Pb$_{6}$SSe$_{3}$Te$_{2}$ (C2/m) was studied in GGA-PBEsol (remark: without LO-TO splitting), where its highest Γ-point phonon frequency equals 161 cm^-1.

HfZr3Br8 (R3m) (on the lattice of HfZr3Cl8) was studied in rVV10 (remark: without LO-TO splitting), where its highest Γ-point phonon frequency equals 281 cm^-1.

Within PET-OMat-S (machine-learned potential), AuZn3 (Pm-3m) (remark: without LO-TO splitting) is found to have a highest Γ-point phonon frequency of 159 cm^-1.

A15 Mo$_{3}$Ir (+2% uniaxial strain along [111]) was studied in HSE12 (remark: without LO-TO splitting), where its highest Γ-point phonon frequency equals 228 cm^-1.

RuAl$_{5}$ (P$\bar{6}$2m) was studied in MACE-MPA-0 (machine-learned potential) (remark: without LO-TO splitting), where its highest Γ-point phonon frequency equals 394 cm^-1.

AlTiTa (P4/nmm) was studied in MACE-MPA-0 (machine-learned potential) (remark: without LO-TO splitting), where its highest Γ-point phonon frequency equals 271 cm^-1.

B2Al4P3As3 (P3m1) was studied in r2SCAN+D4 (remark: without LO-TO splitting), where its highest Γ-point phonon frequency equals 657 cm^-1.

Be2PN3 (Cmc21) (at 2.5 GPa) was studied in GGA-PBEsol (remark: without LO-TO splitting), where its highest Γ-point phonon frequency equals 1023 cm^-1.

F (R-3m) (at 3 GPa) was studied in HSE06+D3 (remark: without LO-TO splitting), where its highest Γ-point phonon frequency equals 1108 cm^-1.

TaNbWMo (F$\bar{4}$3m) was studied in GGA-PBEsol (remark: without LO-TO splitting), where its highest Γ-point phonon frequency equals 243 cm^-1.

Within HSE, LiAgB$_{2}$S$_{4}$ (I$\bar{4}$) (remark: without LO-TO splitting) is found to have a highest Γ-point phonon frequency of 691 cm^-1.

PbCdSn$_{2}$Se$_{4}$ (P2/m) (+1.5% uniaxial strain along [100], other dimensions held) was studied in r²SCAN (remark: without LO-TO splitting), where its highest Γ-point phonon frequency equals 151 cm^-1.

Within PET-OMAD-S+D3(BJ) (machine-learned potential), CsRbLi$_{2}$HfSe$_{4}$ (P2) (remark: without LO-TO splitting) is found to have a highest Γ-point phonon frequency of 443 cm^-1.

Na$_{2}$MoO$_{2}$S$_{2}$ (C2/c) was studied in r²SCAN (remark: without LO-TO splitting), where its highest Γ-point phonon frequency equals 901 cm^-1.

Within r2SCAN+D3(BJ), HfVI6 (P-31m) (remark: not the ground state; without LO-TO splitting) is found to have a highest Γ-point phonon frequency of 208 cm^-1.

C4N6 (Cmce) (at 4 GPa) was studied in HSE06+D3(BJ) (remark: without LO-TO splitting), where its highest Γ-point phonon frequency equals 2427 cm^-1.

Within r²SCAN, KNa$_{2}$VO$_{4}$ (I$\bar{4}$2m) (at 2.5 GPa) (remark: without LO-TO splitting) is found to have a highest Γ-point phonon frequency of 842 cm^-1.

ZrCl$_{4}$ (I$\bar{4}$2m) (at 4 GPa) was studied in DFT-LDA (remark: without LO-TO splitting), where its highest Γ-point phonon frequency equals 436 cm^-1.

CaInAlGe$_{2}$ (P3m1) (on the lattice of SrInAlGe2) was studied in HSE (remark: without LO-TO splitting), where its highest Γ-point phonon frequency equals 264 cm^-1.

1T-TaS$_{2}$ (+2.4% biaxial strain in the (0001) plane, other dimensions held) was studied in rVV10 (remark: without LO-TO splitting), where its highest Γ-point phonon frequency equals 347 cm^-1. In experiments on unstrained TaS2 (2H, P63/mmc), the highest zone-centre phonon is 404 cm⁻¹ (single crystal, 300 K, Raman spectroscopy).

KAsF$_{6}$ (R$\bar{3}$) was studied in r²SCAN (remark: without LO-TO splitting), where its highest Γ-point phonon frequency equals 678 cm^-1. Measurements on it find a highest zone-centre phonon of 703 cm⁻¹ (powder, infrared absorption).

Within PET-MAD-S 1.6 (machine-learned potential), In$_{4}$NAs$_{2}$Sb (P3m1) (remark: without LO-TO splitting) is found to have a highest Γ-point phonon frequency of 509 cm^-1.

Within r²SCAN, CdHg$_{2}$Zn$_{2}$Se$_{5}$ (I$\bar{4}$m2) (-1% biaxial strain in the (001) plane) (remark: without LO-TO splitting) is found to have a highest Γ-point phonon frequency of 218 cm^-1.

Cu3Au-type TiIr$_{3}$ (at 2 GPa) was studied in GGA-PBEsol (remark: without LO-TO splitting), where its highest Γ-point phonon frequency equals 224 cm^-1.

Within GGA-PBEsol, La2NiTe (R-3m) (on the lattice of La2PtTe) (remark: without LO-TO splitting) is found to have a highest Γ-point phonon frequency of 137 cm^-1.

CuAuIn$_{4}$ (P4/mmm) was studied in GGA-PBEsol (remark: without LO-TO splitting), where its highest Γ-point phonon frequency equals 166 cm^-1.

Within GGA-PBEsol, Tl$_{2}$HSBr (P2$_{1}$/m) (remark: without LO-TO splitting) is found to have a highest Γ-point phonon frequency of 2482 cm^-1.

Within GGA-PBEsol, Ta$_{2}$Mo$_{3}$ (I4/mmm) (remark: without LO-TO splitting) is found to have a highest Γ-point phonon frequency of 264 cm^-1.

Within rev-vdW-DF2, HgSbAs (P3m1) (remark: without LO-TO splitting) is found to have a highest Γ-point phonon frequency of 184 cm^-1.

BeZn3S4 (I-42m) was studied in GGA-PBEsol (remark: without LO-TO splitting), where its highest Γ-point phonon frequency equals 531 cm^-1.

Within HSE, Zr$_{2}$Si$_{2}$TeSe (P4mm) (-2% biaxial strain in the (110) plane) (remark: without LO-TO splitting) is found to have a highest Γ-point phonon frequency of 355 cm^-1.

Within GGA-PBEsol, In$_{3}$Al$_{2}$P$_{5}$ (I$\bar{4}$m2) (remark: without LO-TO splitting) is found to have a highest Γ-point phonon frequency of 422 cm^-1.